strontium hexafluorotitanate (space group #166) (-2.25% biaxial strain in the (0001) plane) was studied in SOGGA (remark: without LO-TO splitting), where its highest zone-center phonon frequency equals 635 cm-1.

Within r²SCAN, the Sr-Al compound SrAl (space group #139) is found to have a volume of 30.5 Å³/atom.

Hf$_{2}$Mo$_{2}$C$_{3}$ (hafnium molybdenum carbide) (space group #139) was studied in HSE, where its density of states within about 0.2 eV of the Fermi level equals 0.362 states/eV per atom.

AgBiF$_{4}$ (silver bismuth fluoride) (space group #123) was studied in r²SCAN, where its volume equals 15.2 Å³/atom.

Within SOGGA, the Mn-Ni-Al compound MnNi$_{2}$Al$_{3}$ (space group #123) is found to have a volume of 12.0 Å³/atom.

BFTe (space group #160) was studied in rev-vdW-DF2, where its shear modulus (Hill average) equals 20.35 GPa, its Young's modulus (Hill average) equals 48.76 GPa, its elastic constant C11 equals 118.5 GPa, its elastic constant C12 equals 16.36 GPa and its elastic constant C13 equals 4.73 GPa.

Within PBEsol+SOC, BaLaFeO$_{4}$ (barium lanthanum iron oxide) (space group #107) is found to have a largest orbital moment on one atom, in size of 0.072 μB.

Within M06-2X, AlCu$_{2}$InS$_{2}$Se$_{2}$ (space group #5) is found to have a calculated smallest direct gap of 4.679 eV.

Within MACE-MPA-0 (machine-learned potential), LaFeGa5 (space group P4/mmm) (remark: not the ground state) is found to have a lowest optical phonon at the zone centre (negative if imaginary) of 22.65 cm⁻¹.

Within GGA-PBEsol, PbCd$_{2}$ZnSe$_{4}$ (lead cadmium zinc selenide) (space group #6) (-1.2% biaxial strain in the (001) plane) is found to have a calculated smallest direct gap of 1.214 eV.

Cd$_{3}$BeSe$_{4}$ (cadmium beryllium selenide) (space group #160) was studied in r²SCAN (remark: without LO-TO splitting), where its highest zone-center phonon frequency equals 527 cm-1.

AsNbPTa (space group #25) (-2% biaxial strain in the (001) plane) was studied in GGA-PBEsol (remark: without LO-TO splitting), where its highest zone-center phonon frequency equals 394 cm-1.

HfS$_{2}$Se$_{2}$Sn (space group #164) was studied in r2SCAN+rVV10, where its volume equals 24.1 Å³/atom.

Within PBEsol+SOC, RbSbTe2 (space group R-3m) is found to have a calculated smallest direct gap of 0.855 eV.

Al$_{3}$As$_{2}$InP$_{2}$ (space group #25) was studied in PET-OMAD-S (machine-learned potential), where its formation energy equals -0.41 eV/atom.

dimolybdenum carbide (space group #58) (on the lattice of Nb2C) was studied in GGA-PBEsol, where its density of states within about 0.2 eV of the Fermi level equals 0.633 states/eV per atom, its Drude plasma energy (mean over directions) equals 5.176 eV and its resistivity times mean free path, ρλ (mean over directions) equals 8.903 10⁻¹⁶ Ω m².

AlB$_{2}$InN$_{4}$ (space group #25) was studied in r²SCAN, where its lowest optical phonon at the zone centre (negative if imaginary) equals 158.6 cm⁻¹.

K$_{2}$Li$_{4}$BiSb (potassium lithium bismuth antimonide) (space group #25) (-0.75% uniaxial strain along [001]) was studied in HSE, where its longest distance from K to its first shell of neighbours equals 3.857 Å and its mean transverse strain equals 0.211 %.

the Ti-Nb-Co compound TiNb$_{2}$Co (space group #44) (on the lattice of TiMo2Co) was studied in r²SCAN (remark: without LO-TO splitting), where its highest zone-center phonon frequency equals 316 cm-1.

Within GGA-PBEsol, CdPSb (space group #5) is found to have a formation energy of 0.00 eV/atom.

PbGe3 (space group Cmcm) was studied in PET-MAD-S 1.6 (machine-learned potential), where its shear modulus (Hill average) equals 25.99 GPa, its Young's modulus (Hill average) equals 66.67 GPa, its Poisson's ratio (Hill average) equals 0.283, its longitudinal speed of sound in a polycrystal equals 3.658 km/s, its transverse speed of sound in a polycrystal equals 2.014 km/s and its elastic Debye temperature equals 221.3 K.

Within WC, BaTiAs2 (space group P63/mmc) is found to have a volume of 23.8 Å³/atom.

Cs3LaY2S6 (space group Cm) was studied in DD-r2SCANH, where its calculated smallest direct gap equals 4.378 eV.

Ag$_{2}$S$_{3}$Si (space group #36) was studied in HSE, where its calculated smallest direct gap equals 2.794 eV.

Within HSE, the Mg-Y-Au-Cd compound MgYAu$_{2}$Cd$_{2}$ (space group #164) (+1.5% biaxial strain in the (0001) plane, other dimensions held) is found to have a lowest optical phonon at the zone centre (negative if imaginary) of 44.79 cm⁻¹.

Within GGA-PBEsol, SrZn2Cl4F2 (space group C2/m) is found to have a formation energy of -1.95 eV/atom.

Within HSE03, the Mo-Ru compound Mo$_{5}$Ru (space group #123) (on the lattice of Ta5Ru) is found to have a calculated band gap of 0.00 eV.

Within vdW-DF-cx, C49 titanium disilicide is found to have a density of states within about 0.2 eV of the Fermi level of 0.267 states/eV per atom.

Within PET-MAD-S 1.6+D3(BJ) (machine-learned potential), C$_{2}$I$_{4}$S$_{2}$ (space group #14) is found to have a volume of 30.8 Å³/atom.

Within PET-OMat-S (machine-learned potential), MgTaF$_{6}$ (magnesium tantalum fluoride) (space group #225) is found to have a bulk modulus of 76 GPa.

When PtGe2 (Pnnm) is measured, the volume is 17.39 Å³/atom (diffraction). platinum digermanide (space group #58) was studied in PET-MAD-S 1.6 (machine-learned potential), where its volume equals 17.8 Å³/atom.

SnPtS2Se2 (space group Cm) was studied in rev-vdW-DF2, where its volume equals 22.5 Å³/atom.